Calculated properties

PBE+D3 predicts that 3C-carborundum (#216) has a Voigt–Reuss–Hill shear modulus of 190.4 GPa, an isotropic Young's modulus in the Voigt–Reuss–Hill (VRH) scheme of 442.2 GPa, a relative energy E_rel (reference: P63mc structure) of 0.28 meV per atom, a polycrystalline Poisson's ratio ν (Hill average) of 0.162 and an empirically estimated Vickers hardness of 28.75 GPa. Experiment gives it a shear modulus of 192 GPa (zinc blende (3C, beta), quoted earlier experiment), a Young's modulus of 466 GPa (β, CVD material, approximate value), a Poisson's ratio of 0.19 (β) and a microindentation hardness of 25.5 GPa (β).

MACE-MPA-0 (machine-learned potential) gives MnFePd₃Ni₃ (#38) a Voigt–Reuss–Hill shear modulus of 75.34 GPa and an isotropic Young's modulus in the Voigt–Reuss–Hill (VRH) scheme of 196.4 GPa.

PET-OMat-S (machine-learned potential) predicts that Ta5VC2N4 (Cm) has a Voigt–Reuss–Hill shear modulus of 167.6 GPa, an isotropic Young's modulus in the Voigt–Reuss–Hill (VRH) scheme of 422.1 GPa, a polycrystalline Poisson's ratio ν (Hill average) of 0.260, a longitudinal sound speed in the polycrystalline material of 6.420 km/s, a transverse sound velocity v_t of the polycrystalline aggregate of 3.659 km/s and a θ_D from the mean sound velocity of 537.1 K.

PET-OMat-S (machine-learned potential) gives HfMoN₂ (#187) a Voigt–Reuss–Hill shear modulus of 181.7 GPa, an isotropic Young's modulus in the Voigt–Reuss–Hill (VRH) scheme of 452.9 GPa, a c11 of 521.9 GPa, a c12 of 158.1 GPa, a c13 of 176.4 GPa and a c33 of 627.4 GPa.

PET-MAD-S 1.6+D3(BJ) (machine-learned potential) predicts that Sc5InN6 (C2/m) has a Voigt–Reuss–Hill shear modulus of 151.2 GPa and an isotropic Young's modulus in the Voigt–Reuss–Hill (VRH) scheme of 361.8 GPa.

MACE-MPA-0 (machine-learned potential) predicts that CoNi6Cu (P4/mmm) has a Voigt–Reuss–Hill shear modulus of 94.16 GPa, an isotropic Young's modulus in the Voigt–Reuss–Hill (VRH) scheme of 243.7 GPa, a c11 of 276.6 GPa, a c12 of 154.9 GPa, a c13 of 159.8 GPa and a c33 of 273.8 GPa.

DFT (LDA) gives CaSeS (Cc) a Voigt–Reuss–Hill shear modulus of 24.58 GPa and an isotropic Young's modulus in the Voigt–Reuss–Hill (VRH) scheme of 64.07 GPa.

PET-MAD-S 1.6 (machine-learned potential) gives HgPbSe2 (P4/mmm) a Voigt–Reuss–Hill shear modulus of 23.89 GPa, an isotropic Young's modulus in the Voigt–Reuss–Hill (VRH) scheme of 62.24 GPa, a c11 of 84.25 GPa, a c12 of 45.61 GPa, a c13 of 29.41 GPa and a c33 of 94.97 GPa.

MACE-MPA-0 (machine-learned potential) predicts that iron palladium (#194) has a Voigt–Reuss–Hill shear modulus of 62.66 GPa, an isotropic Young's modulus in the Voigt–Reuss–Hill (VRH) scheme of 166.8 GPa, a c11 of 253.0 GPa, a c12 of 142.6 GPa, a c13 of 93.56 GPa and a c33 of 316.2 GPa.

MACE-MPA-0 (machine-learned potential) predicts that Fe₃CoMnNi (#99) has a Voigt–Reuss–Hill shear modulus of 70.85 GPa, an isotropic Young's modulus in the Voigt–Reuss–Hill (VRH) scheme of 182.5 GPa, a c11 of 276.3 GPa, a c12 of 34.53 GPa, a c13 of 115.5 GPa and a c33 of 210.0 GPa.

SevenNet-l3i5 (machine-learned potential) predicts that LiNi₂Tl (#194) has a Voigt–Reuss–Hill shear modulus of 27.90 GPa, an isotropic Young's modulus in the Voigt–Reuss–Hill (VRH) scheme of 74.72 GPa, a c11 of 101.4 GPa, a c12 of 56.47 GPa, a c13 of 55.76 GPa and a c33 of 177.1 GPa.

PET-OMAD-S (machine-learned potential) gives LiPSe₂ (#9) a Voigt–Reuss–Hill shear modulus of 16.47 GPa, an isotropic Young's modulus in the Voigt–Reuss–Hill (VRH) scheme of 39.90 GPa, a polycrystalline Poisson's ratio ν (Hill average) of 0.212, a longitudinal sound speed in the polycrystalline material of 3.327 km/s, a transverse sound velocity v_t of the polycrystalline aggregate of 2.012 km/s and a θ_D from the mean sound velocity of 244.0 K.

GFN1-xTB (tight binding) gives ZrTi₆N₇ (#12) a Voigt–Reuss–Hill shear modulus of 112.7 GPa, an isotropic Young's modulus in the Voigt–Reuss–Hill (VRH) scheme of 290.7 GPa, a polycrystalline Poisson's ratio ν (Hill average) of 0.289, a longitudinal sound speed in the polycrystalline material of 7.888 km/s, a transverse sound velocity v_t of the polycrystalline aggregate of 4.294 km/s and a θ_D from the mean sound velocity of 679.5 K.

SevenNet-0 (machine-learned potential) gives ordered PdGe₀.₂₅Si₀.₇₅ (#6) (remark: doubtful: it relaxed to a cell whose proportions differ from the given one's by over 8%) a Voigt–Reuss–Hill shear modulus of 26.90 GPa and an isotropic Young's modulus in the Voigt–Reuss–Hill (VRH) scheme of 75.53 GPa.

PET-OMat-S (machine-learned potential) predicts that FeCoNi (#156) has a Voigt–Reuss–Hill shear modulus of 56.34 GPa, an isotropic Young's modulus in the Voigt–Reuss–Hill (VRH) scheme of 152.0 GPa, a c11 of 289.0 GPa, a c12 of 138.8 GPa, a c13 of 84.52 GPa and a c33 of 316.1 GPa. As measured, FeCoNi (fcc, Fm-3m) has a shear modulus of 62.1 GPa and a Young's modulus of 162.3 GPa (tensile test).

PET-OMat-S (machine-learned potential) predicts that Hf₂NbCN₂ (#44) has a Voigt–Reuss–Hill shear modulus of 146.0 GPa, an isotropic Young's modulus in the Voigt–Reuss–Hill (VRH) scheme of 367.5 GPa, a polycrystalline Poisson's ratio ν (Hill average) of 0.258, a longitudinal sound speed in the polycrystalline material of 6.220 km/s, a transverse sound velocity v_t of the polycrystalline aggregate of 3.552 km/s and a θ_D from the mean sound velocity of 517.4 K.